Calculated properties

We ran optB86b-vdW on a (11-20) slab of ZnMgO<sub>2</sub> (space group P3m1) (film thickness 8.2 Å) and found that its ionization potential is 5.9 eV.

We ran PBE+D3(BJ) on a sheet of MgSn2O3 (space group Cmme) (2 layers) and found that its ionization potential is 4.1 eV.

When a (11-20) slab of wurtzite aluminum nitride (space group P6<sub>3</sub>mc) (film thickness 6.3 Å) is calculated with r2SCAN+D4, the ionization potential is 6.0 eV. When AlN (P63mc) is measured, the ionisation energy is 9.5 eV (air-exposed epitaxial film, unchanged after sputter and anneal, synchrotron ARUPS).

When a sheet of BiSb<sub>3</sub>Se<sub>6</sub> (space group Cm) (1L nanosheet) is calculated with DFT (LDA), the ionization potential is 5.8 eV.

We ran PBE+D3 on a sheet of Bi3SbTe6 (space group Pm) (1 layer) (remark: doubtful) and found that its ionization potential is 4.5 eV.

When a sheet of ZrSnS4 (space group P2/m) (1 layer) is calculated with DFT-HSE06, the ionization potential is 7.2 eV.

We ran SCAN on the (010) surface of GaAl2PAs2 (space group Imm2) (18.0 Å film) and found that its ionization potential is 5.5 eV.

We ran DFT-PBE on the (100) surface of Pb6S3Se2Te (space group C2/m) (12.8 Å film) and found that its ionization potential is 4.4 eV.

When a (11-20) slab of Cd<sub>2</sub>SeTe (space group R3m) (film thickness 6.7 Å) is calculated with DFT-PBEsol, the ionization potential is 5.4 eV.

When a sheet of BiSnSbTe<sub>4</sub> (space group R3m) (1L nanosheet) is calculated with rev-vdW-DF2 (remark: doubtful), the ionization potential is 5.2 eV.

We ran DFT-PBEsol on a (11-20) slab of AlGa<sub>3</sub>N<sub>4</sub> (space group P3m1) (film thickness 4.8 Å) and found that its ionization potential is 5.6 eV.

When the (11-20) surface of Si3GeSn2 (space group P3m1) (6.1 Å film, hydrogen-capped) is calculated with DFT-r2SCAN, the ionization potential is 4.9 eV.

When a sheet of HfZrS4 (space group C2/m) (3 layers) is calculated with r2SCAN+rVV10, the ionization potential is 6.7 eV.

We ran DFT-PBEsol on a (11-20) slab of ScInO<sub>3</sub> (space group P3m1) (film thickness 8.4 Å) and found that its ionization potential is 5.9 eV.

We ran PBE+D3(BJ) on a (0 1 0) slab of monoclinic dicopper tin trisulfide (film thickness 17.4 Å) and found that its ionization potential is 4.9 eV. When Cu2SnS3 (Cc) is measured, the ionisation energy is 5.18 eV (powder, photoemission yield spectroscopy).

When the (100) surface of TiO2-II (space group Pbcn) (9.1 Å film) is calculated with HSEsol, the ionization potential is 8.9 eV. In the lab, TiO2 (anatase, I41/amd) shows an ionisation energy of 7.3 eV (valence band maximum relative to vacuum).